When AgLiZnS2 (space group I-4m2) is calculated with DFT (PBEsol), the formation energy is -0.47 eV per atom.

When hexagonal ZnPbS2 (space group P-6m2) is calculated with DFT (PBEsol), the D(E) averaged from about 0.2 eV below to about 0.2 eV above E_F is 0.127 states/eV per atom.

When orthorhombic scandium borate (ScBO3) (space group Pmmn) is calculated with DFT (PBE) (remark: doubtful), the electron effective mass m* is 1.66 m0.

We ran r2SCAN meta-GGA on rhombohedral Sn3As5 (space group R3m) (at 1 GPa) (remark: doubtful) and found that its D(E) averaged from about 0.2 eV below to about 0.2 eV above E_F is 0.277 states/eV per atom.

When tetragonal ScInPI (space group P4mm) is calculated with MACE-MPA-0 (machine-learned potential) (remark: doubtful: it includes the strain energy of another functional's geometry), the formation energy is -0.59 eV per atom.

When MgZnO2 (space group R-3m) (-0.75% uniaxial strain along [0001]) is calculated with r2SCAN meta-GGA, the energy difference ΔE with respect to the unstrained lattice is 0.530 meV per atom and the uniaxial tensile stress (negative in compression) is -2.304 GPa.

We ran PBE+U on monoclinic Fe4CaBaO7 (space group Cc) and found that its formation energy is -2.12 eV per atom.

We ran DFT (PBEsol) on ilmenite sodium antimonate (+1% biaxial strain in the (0001) plane) and found that its lowest zone-center optical phonon frequency (negative if imaginary) is 149.7 cm-1, its average ε_∞ is 3.351, its zero-frequency electronic refractive index (directional average) is 1.831 and its refractive index difference n_e − n_o is -0.239. Measurements on unstrained NaSbO3 (R-3) find a refractive index of 1.75 (powder, commercial grade, about 95% pure) and a size of the birefringence of 0.21 (at 589 nm, optically negative, rotary compensator).

We ran rigid-ion Morse (force field) on TiSi3O8 (space group Cmmm) (-2.4% biaxial strain in the (100) plane, other dimensions held) and found that its energy difference ΔE with respect to the unstrained lattice is 23.80 meV per atom and its direction-averaged in-plane stress σ_ip (positive for tension) is -19.02 GPa.

We ran DFT (PBE) on a freestanding sheet of PTeAsSe2 (remark: doubtful) and found that its electron affinity (EA) is 4.59 eV.

When tetragonal ScLiBa2O4 (space group P4/mmm) (+1% biaxial strain in the (001) plane) is calculated with MACE-MPA-0 (machine-learned potential), the energy difference ΔE with respect to the unstrained lattice is 1.830 meV per atom and the direction-averaged in-plane stress σ_ip (positive for tension) is 1.624 GPa.

When a sheet of InGaSe2 (+0.8% uniaxial strain in its plane, at right angles to a shortest lattice vector) is calculated with DFT (PBE) (remark: doubtful), the electron affinity (EA) is 4.46 eV.

When a freestanding sheet of germanium selenide (GeSe) (on the lattice of GeS) is calculated with DFT (PBE) (remark: doubtful: it relaxed to a cell whose proportions differ from the given one's by over 8%), the electron affinity (EA) is 3.67 eV.

We ran DFT (PBE) on orthorhombic GeSi3C3Sn (space group Pmm2) (+3% uniaxial strain along [100], other dimensions held) and found that its D(E) averaged from about 0.2 eV below to about 0.2 eV above E_F is 0.150 states/eV per atom and its uniaxial tensile stress (negative in compression) is 8.130 GPa.

We ran r²SCAN+rVV10 on a freestanding sheet of germanium telluride (GeTe) (remark: doubtful) and found that its electron effective mass m* is 0.09 m0.

We ran SevenNet-l3i5 (machine-learned potential) on RbKRhF6 (space group F-43m) (+0.75% uniaxial strain along [001]) and found that its energy difference ΔE with respect to the unstrained lattice is 0.054 meV per atom and its uniaxial tensile stress (negative in compression) is 0.124 GPa.